DFT results

Q: What does r2SCAN give for Ge<sub>3</sub>C<sub>2</sub>S<sub>2</sub> (space group P3) (+1% biaxial strain parallel to (0001))?
A: The lattice constant a is 9.852 Å, the lattice constant c is 3.309 Å, the density is 3.654 g/cm³, the mean distance to the nearest neighbour is 1.974 Å, the shortest distance from S to its first shell of neighbours is 2.211 Å and the longest distance from S to its first shell of neighbours is 2.350 Å.

Q: What does PBE give for Nb6AlSb (space group Pm-3)?
A: The lattice constant a is 5.246 Å, the density is 8.120 g/cm³, the mean distance to the nearest neighbour is 2.658 Å, the shortest distance from Sb to its first shell of neighbours is 2.946 Å and the longest distance from Sb to its first shell of neighbours is 2.946 Å.

Task: estimate the PBEsol result for ZrGeSi<sub>2</sub>O<sub>8</sub> (space group I-4) (+1.5% biaxial strain parallel to (001)).
Answer: electron effective mass 0.41 m_e

Task: estimate the PBE result for Cs<sub>2</sub>InSbBr<sub>6</sub> (space group Fm-3m) (-2% biaxial strain parallel to (111)).
Answer: energy relative to the unstrained cell 1.424 meV/atom and mean in-plane stress, positive in tension -0.265 GPa

Task: estimate the PBE0@PBE result for CsKI<sub>2</sub> (space group R-3m) (2 GPa).
Answer: theoretical band gap 5.92 eV

Task: estimate the PBEsol result for Cs<sub>2</sub>NaGaCl<sub>6</sub> (space group P4/mmm).
Answer: formation energy -1.63 eV/atom

Q: What does PBE give for Co<sub>2</sub>P (dicobalt phosphide) (space group Fm-3m)?
A: The bulk modulus is 224 GPa.

Q: What does AM05 give for Ta<sub>5</sub>Al<sub>2</sub>C<sub>3</sub> (space group R-3m) (8 GPa)?
A: The density of states within about 0.2 eV of the Fermi level is 0.180 states/eV per atom.

Q: What does TASK give for SiGe (space group Pmna) (-3% biaxial strain in the (001) plane)?
A: The theoretical smallest direct gap is 1.201 eV.

Q: What does rev-vdW-DF2 give for Hg<sub>2</sub>WO<sub>4</sub> (mercurous tungstate) (space group C2/c)?
A: The theoretical band gap is 1.61 eV.

Task: estimate the PET-OMAD-S (machine-learned potential) result for Hf<sub>2</sub>ZrGeSi<sub>2</sub>N<sub>8</sub> (space group C2).
Answer: volume 11.9 Å³/atom

Task: estimate the PBEsol result for HfWO4 (space group P4/mmm) (-1.5% uniaxial strain along [001]).
Answer: volume 10.1 Å³/atom

Task: estimate the PBE+D3(BJ) result for CuAu-type InGaAs<sub>2</sub>.
Answer: lowest optical phonon at the zone centre (negative if imaginary) 54.93 cm⁻¹

Task: estimate the PET-MAD-S 1.6 (machine-learned potential) result for 21R-silicon carbide (space group R3m) (-1% biaxial strain parallel to (0001)).
Answer: volume 10.2 Å³/atom
In the lab, unstrained SiC (P3m1) shows a volume of 10.35 Å³/atom (diffraction).

Q: What does SevenNet-l3i5 (machine-learned potential) give for AuGaAl (space group F-43m) (remark: without LO-TO splitting)?
A: The highest zone-center phonon is 175 cm-1.

Task: estimate the PBEsol result for Nb<sub>2</sub>TiVO<sub>8</sub> (space group Pmmm).
Answer: volume 10.9 Å³/atom

Task: estimate the r2SCAN result for B2 cobalt aluminide.
Answer: density of states within about 0.2 eV of the Fermi level 0.355 states/eV per atom and mean Fermi velocity 3.290 10⁵ m/s

Q: What does PBE+D3 give for Al<sub>3</sub>As<sub>2</sub>Sb (space group P3m1) (uniaxially strained by -0.75% along [0001])?
A: The theoretical band gap is 0.77 eV.

Q: What does PBE give for BaSrBi6 (space group P4/mmm)?
A: The lowest optical phonon at the zone centre (negative if imaginary) is 26.10 cm⁻¹.

Task: estimate the Stillinger-Weber (force field) result for 10H-zinc sulphide (-1.5% biaxial strain parallel to (10-10)).
Answer: energy relative to the unstrained cell 3.044 meV/atom and mean in-plane stress, positive in tension -1.775 GPa

Q: What does LDA give for TaPI (space group P3m1)?
A: The theoretical band gap is 0.00 eV.

Task: estimate the PBEsol result for GdCoAgB2 (space group I-4m2) (at 4 GPa).
Answer: lattice constant a 3.680 Å, lattice constant c 9.034 Å, density 9.382 g/cm³, mean distance to the nearest neighbour 2.172 Å, shortest distance from Ag to its first shell of neighbours 2.301 Å and longest distance from Ag to its first shell of neighbours 2.301 Å

Q: What does BLYP give for cubic perovskite potassium manganese fluoride (space group Pm-3m) (-1% biaxial strain parallel to (001))?
A: The magnetic moment is 0.00 μB/atom.

Q: What does GFN1-xTB (tight binding) give for AlGa<sub>3</sub>O<sub>6</sub> (space group R3) (-0.8% biaxial strain parallel to (10-10))?
A: The energy relative to the unstrained cell is 0.833 meV/atom and the mean in-plane stress, positive in tension is -1.679 GPa.

Task: estimate the PBE result for L12 Pd<sub>3</sub>Sn.
Answer: longitudinal speed of sound in a polycrystal 4.525 km/s, transverse speed of sound in a polycrystal 2.271 km/s and elastic Debye temperature 298.0 K

Q: What does LDA give for Cd<sub>2</sub>STe (space group P-4m2) (+1.5% biaxial strain parallel to (110))?
A: The lowest optical phonon at the zone centre (negative if imaginary) is 35.64 cm⁻¹.

Q: What does PBEsol give for Pb6Se3TeS2 (space group P2)?
A: The formation energy is -0.50 eV/atom.

Q: What does PBE give for LaY<sub>2</sub>ScO<sub>6</sub> (space group Cm) (fixed LaY<sub>2</sub>LuO<sub>6</sub> cell)?
A: The theoretical band gap is 3.33 eV.

Q: What does PBE+D3(BJ) give for BiSbTe<sub>3</sub> (space group R3m)?
A: The density is 7.286 g/cm³ and the mean distance to the nearest neighbour is 3.063 Å.

Q: What does LDA give for Na<sub>4</sub>Ca<sub>2</sub>CS<sub>2</sub> (space group P4/mmm)?
A: The density of states within about 0.2 eV of the Fermi level is 0.870 states/eV per atom.

Q: What does PBEsol give for ScHfMo<sub>2</sub>Ga<sub>2</sub> (space group Amm2) (uniaxially strained by -1.5% along [010])?
A: The volume is 17.0 Å³/atom.

Task: estimate the PET-OMAD-S (machine-learned potential) result for W2MoSi6 (space group C222) (-1.5% uniaxial strain along [100]).
Answer: energy relative to the unstrained cell 3.404 meV/atom and uniaxial stress, positive in tension -5.552 GPa